First-principles data

r2SCAN run on D022-TiNi3 finished: enthalpy of formation = -0.41 eV atom⁻¹ [expt.: TiNi3 (P63/mmc): formation enthalpy -175 kJ/mol (solution calorimetry in liquid Al)]
SevenNet-0 (machine-learned potential) run on Na2ScInCl6 (R3), R3 order with 50% unlike pairs finished: volume = 27.1 A^3/atom
r2SCAN run on Cu9AuSn2 (P4/mmm), at the lattice parameters of Pd9AuSn2 finished: bulk elastic modulus = 46 GPa
r²SCAN+D3(BJ) run on Br3F (Cmc21), at p = 6 GPa finished: volume = 21.5 A^3/atom
TASK run on C5H8NO3PS (P21/c), at p = 4.5 GPa (remark: doubtful) finished: electron effective mass m* = 6.48 m0
rVV10 run on C5H5FBrN (P21/m), at p = 1.5 GPa finished: volume = 10.9 A^3/atom
HSE06 run on Mo2IrAg2Pt3 (Pmm2), ε_[001] = -2%, uniaxial finished: calculated bandgap = 0.00 eV
OFR2 run on orthorhombic CuGeO3, applied [001]–[100] shear of +1.5% (remark: doubtful: the run may have ended in a false, metastable or unconverged electronic or spin state) finished: average DOS within approximately ±0.2 eV of the Fermi level = 0.304 states/eV per atom, spin polarization ratio near the Fermi energy = 1.41 %, maximum site-projected spin moment = 0.638 μB
rVV10 run on NbTe2 (P-6m2), ε_[1-100] = -1%, uniaxial finished: average DOS within approximately ±0.4 eV of the Fermi level = 0.814 states/eV per atom, E_strain = 0.587 meV/atom, uniaxial stress (tension positive) = -0.810 GPa
PBEsol run on RuO2 (P42/mnm), -2% biaxial strain in the (001) plane finished: average DOS within approximately ±0.2 eV of the Fermi level = 0.556 states/eV per atom, E_strain = 11.97 meV/atom, ⟨σ_∥⟩ (tension positive) = -9.319 GPa
r2SCAN run on Lu2ScAlO6 (C2/m), ε_[010] = -1.5%, uniaxial finished: calculated minimum direct band gap = 4.492 eV
MVS run on CrMn2AuN (P4/mmm) finished: magnetization M = 1.93 μ_B/atom
r2SCAN run on Sr4SbAsBr2 (P21/m) finished: hole eff. mass (directional harmonic avg.) = 0.646 m0
rVV10 run on CH2ClI (Pna21) finished: hole eff. mass (directional harmonic avg.) = 2.668 m0
HSE06 run on Y4N2STe2 (C2/m) finished: volume = 24.0 A^3/atom
r2SCAN run on ZnSb2SeSCl2 (Cm), at the lattice parameters of HgSb2SeSCl2 finished: strong-absorption edge at α = 10 × 10⁴ cm⁻¹ = 2.045 eV, reflectance (589 nm) = 30.36 %, refractive index at 589 nm = 3.342, k at 589 nm = 0.584, refractive index at 193 nm = 1.293, k at 193 nm = 1.837
PBEsol run on CrAgTe4 (P2/m) finished: average DOS within approximately ±0.4 eV of the Fermi level = 0.445 states/eV per atom, maximum site-projected spin moment = 2.766 μB
HSE06 run on Cu2Au3Sn (Cmmm) finished: Debye temperature Θ_D from the average sound velocity = 151.1 K
r2SCAN run on Si5Ge6C (P3m1), -1.5% uniaxial strain along [0001] finished: strain averaged over the two transverse directions = 0.265 %
PBEsol run on Ca4NiAu3 (Pmm2) finished: density = 7.077 g/cc, mean nearest-neighbour distance = 2.851 angstrom, lattice parameter a = 4.023 angstrom, unit cell dimension b = 4.394 angstrom, cell length c = 10.75 angstrom, average Au-site bond length (2 nearest neighbors) = 2.730 angstrom
TPSS run on Mg3WAu12 (P4/mmm) (remark: doubtful: it includes the strain energy of another functional's geometry) finished: enthalpy of formation = -0.10 eV atom⁻¹
PET-OMat-S (machine-learned potential) run on ZnTe (P42/mnm) finished: volume = 31.2 A^3/atom [expt.: ZnTe (F-43m): volume 28.08 Å³/atom (diffraction)]
r2SCAN run on LuSeO3F (P-1), (001)-plane biaxial strain: -1% finished: volume = 15.2 A^3/atom
r²SCANh run on Ti3SnO8 (P2), +1.5% uniaxial strain along [100] finished: calculated minimum direct band gap = 3.867 eV